Calculated properties

PBEsol run on hexagonal TaNbVN3 [P-6, #174], +3% biaxial strain in the (11-20) plane finished: lattice constant c = 2.897 Å, mass density = 9.307 g/cc, mean nearest-neighbour (NN) spacing = 2.048 Å, shortest V–neighbor distance in the first coordination shell = 2.086 Å, distance from vanadium to the furthest atom in its first coordination sphere = 2.127 Å, (11-20) out-of-plane strain = -2.063 %
PBE run on tetragonal YMnBi2 [I4/mmm, #139], +4.5% biaxial strain in the (100) plane finished: lattice constant c = 22.14 Å, mass density = 8.509 g/cc, mean nearest-neighbour (NN) spacing = 3.065 Å, shortest Mn–neighbor distance in the first coordination shell = 2.909 Å, distance from manganese to the furthest atom in its first coordination sphere = 3.731 Å, (100) out-of-plane strain = -3.808 %
PBE run on tetragonal Sr2CdGaBi4 [I-4m2, #119] (remark: doubtful) finished: lattice constant c = 21.36 Å
PBE run on tetragonal Ba2SrSn3O9 [P4/mmm, #123] (remark: doubtful) finished: lattice constant c = 12.48 Å
PBEsol run on monoclinic CdMnPI [Cm, #8], +1% biaxial strain in the (001) plane (remark: doubtful) finished: lattice constant c = 7.915 Å
PBE run on Cs6NiCdO2 [P-6m2], -1.5% biaxial strain in the (10-10) plane finished: lattice constant c = 7.184 Å, mass density = 3.802 g/cc, mean nearest-neighbour (NN) spacing = 3.102 Å, shortest Cs–neighbor distance in the first coordination shell = 2.826 Å, distance from cesium to the furthest atom in its first coordination sphere = 2.861 Å, (10-10) out-of-plane strain = 1.032 %
r²SCAN run on tetragonal Sr2AlNbO6 [P4/mmm, #123], +0.75% uniaxial strain along [100] finished: lattice constant c = 7.776 Å, mass density = 5.371 g/cc, mean nearest-neighbour (NN) spacing = 2.083 Å, shortest O–neighbor distance in the first coordination shell = 1.935 Å, distance from oxygen to the furthest atom in its first coordination sphere = 1.981 Å, mean transverse strain ε_trans = -0.179 %
r²SCAN run on V5B2Si T2 phase, -1.2% uniaxial strain along [100] finished: lattice constant c = 10.74 Å, mass density = 5.739 g/cc, mean nearest-neighbour (NN) spacing = 2.164 Å, shortest Si–neighbor distance in the first coordination shell = 2.443 Å, distance from silicon to the furthest atom in its first coordination sphere = 2.684 Å, mean transverse strain ε_trans = 0.234 % [experiment: unstrained V5B2Si (T2, I4/mcm): a = 5.81, c = 10.79 Å (X-ray powder diffraction)]
PBEsol run on TiSn2 [I4/mcm] (remark: doubtful) finished: lattice constant c = 5.411 Å
PBEsol run on hexagonal Ti3V2Si3 [P6_3/mcm, #193], -1% biaxial strain in the (10-10) plane finished: lattice constant c = 4.842 Å, mass density = 4.953 g/cc, mean nearest-neighbour (NN) spacing = 2.502 Å, shortest V–neighbor distance in the first coordination shell = 2.421 Å, distance from vanadium to the furthest atom in its first coordination sphere = 2.532 Å, (10-10) out-of-plane strain = 0.686 %
PBEsol run on tetragonal ordered Ge0.25Si0.75 [P-4m2, #115], +2% biaxial strain in the (100) plane finished: lattice constant c = 5.589 Å, mass density = 3.065 g/cc, mean nearest-neighbour (NN) spacing = 2.385 Å, shortest Si–neighbor distance in the first coordination shell = 2.370 Å, distance from silicon to the furthest atom in its first coordination sphere = 2.427 Å, (100) out-of-plane strain = -0.891 %
PBE run on trigonal Mg3Hg2ZnTe6 [P3m1, #156] (remark: doubtful) finished: lattice constant c = 22.57 Å
PBEsol run on CaC2-type BaO2, -1.6% biaxial strain in the (100) plane finished: lattice constant c = 6.644 Å, mass density = 5.963 g/cc, mean nearest-neighbour (NN) spacing = 1.844 Å, shortest O–neighbor distance in the first coordination shell = 1.473 Å, distance from oxygen to the furthest atom in its first coordination sphere = 1.473 Å, (100) out-of-plane strain = 1.308 % [experiment: unstrained BaO2 (tetragonal CaC2 type, I4/mmm): a = 3.815, c = 6.851 Å (298 K); unstrained BaO2 (tetragonal, I4/mmm): density 5.43 g/cm³]
PBEsol run on trigonal Fe3Co2Mn [P-3m1, #164], +1% biaxial strain in the (10-10) plane finished: lattice constant c = 4.895 Å, mass density = 8.481 g/cc, mean nearest-neighbour (NN) spacing = 2.416 Å, shortest Co–neighbor distance in the first coordination shell = 2.416 Å, distance from cobalt to the furthest atom in its first coordination sphere = 2.454 Å, (10-10) out-of-plane strain = -0.760 %
PBE run on tetragonal RbLaIrO4 [I4mm, #107], -1% biaxial strain in the (100) plane finished: lattice constant c = 12.70 Å, mass density = 7.888 g/cc, mean nearest-neighbour (NN) spacing = 2.138 Å, shortest Rb–neighbor distance in the first coordination shell = 2.547 Å, distance from rubidium to the furthest atom in its first coordination sphere = 2.901 Å, (100) out-of-plane strain = 1.496 %
PBE run on hexagonal Zr2Al3C4 [P6_3/mmc, #194], -1% uniaxial strain along [11-20] finished: lattice constant c = 22.33 Å, mass density = 4.781 g/cc, mean nearest-neighbour (NN) spacing = 2.111 Å, shortest Al–neighbor distance in the first coordination shell = 1.930 Å, distance from aluminum to the furthest atom in its first coordination sphere = 2.059 Å, mean transverse strain ε_trans = 0.218 % [experiment: Zr2Al3C4 (P63/mmc): c = 22.2 Å (film, X-ray diffraction); unstrained Zr2Al3C4 (P63mc): density 4.73 g/cm³ (ceramic)]